DFT results

When CuAu-type GaInP2 (in the InAlP2 lattice) is calculated with r2SCAN, the conduction-band effective mass is 0.11 m_0. In the lab, GaInP2 (alloy, F-43m) shows an electron mass of 0.092 m_e (film, optically detected cyclotron resonance).
We ran mBEEF on hexagonal AlTaTi (space group P63/mmc) and found that its heat of formation is -0.3 eV per atom.
We ran PBEsol on PuMn2 (space group Fd-3m) and found that its volume per atom is 13 A^3/atom.
We ran r²SCAN+rVV10 on orthorhombic Pt3RhIrLa (space group Imma) and found that its heat of formation is -0.6 eV per atom.
We ran HSE06 on trigonal KCsSF6 (space group P312) and found that its calculated lowest direct bandgap is 5.371 eV and its median optical excitation energy is 10.81 eV.
We ran LAK on monoclinic NbTe2 and found that its D(E) averaged from about 0.2 eV below to about 0.2 eV above EF is 0.399 states/eV per atom.
We ran PBEsol on cubic Pb3Ca (space group Pm-3m) ((001) biaxial strain, ε = -2%) and found that its elastic strain energy is 3.789 meV/atom and its ⟨σ∥⟩ (tension positive) is -1.092 GPa.
When cubic TlY3 (space group Pm-3m) ((111) biaxial strain, ε = -1.5%) is calculated with r2SCAN, the frequency of the lowest Γ-point optical mode (negative values denote imaginary frequencies) is 80.62 1/cm.
When Y3Sc3RhPbSi (space group P-6) (-3.6% biaxial strain in the (0001) plane) is calculated with WC (remark: doubtful: the average over energy may be far from the value at the Fermi level itself, and can even change the other way), the D(E) averaged from about 0.2 eV below to about 0.2 eV above EF is 1.048 states/eV per atom.
When hexagonal Co3Sc2Si (space group P63/mmc) is calculated with PBEsol (remark: doubtful: two programs disagree under PBEsol), the D(E) averaged from about 0.4 eV below to about 0.4 eV above EF is 0.979 states/eV per atom.
When NaSrHgBi (space group F-43m) (-3% biaxial strain in the (001) plane) is calculated with mTASK (remark: doubtful), the conduction-band effective mass is 0.27 m_0.
We ran vdW-DF-cx on trigonal Mo3TiS2Se6 (space group P3m1) and found that its D(E) averaged from about 0.4 eV below to about 0.4 eV above EF is 0.156 states/eV per atom.
When triclinic C14H4Te12 (space group P-1) is calculated with HSE06+D3(BJ), the calculated lowest direct bandgap is 1.073 eV.
When rutile TaO2 (space group P42/mnm) ((110)-plane biaxial strain: -3.6%, cell clamped out of plane) is calculated with PBEsol, the D(E) averaged from about 0.2 eV below to about 0.2 eV above EF is 0.346 states/eV per atom, the elastic strain energy is 73.99 meV/atom and the ⟨σ∥⟩ (tension positive) is -30.63 GPa.
When orthorhombic HgCdSeTe (space group Pmm2) ((010) biaxial strain, ε = +2%) is calculated with HSE06, the calculated lowest direct bandgap is 0.314 eV.
We ran PBEsol on orthorhombic CdAu2GeS4 (space group Pmn21) ((100)-plane biaxial strain: +1.6%, cell clamped out of plane) (remark: doubtful) and found that its direction-averaged hole mass mh (harmonic mean) is 0.733 m_0.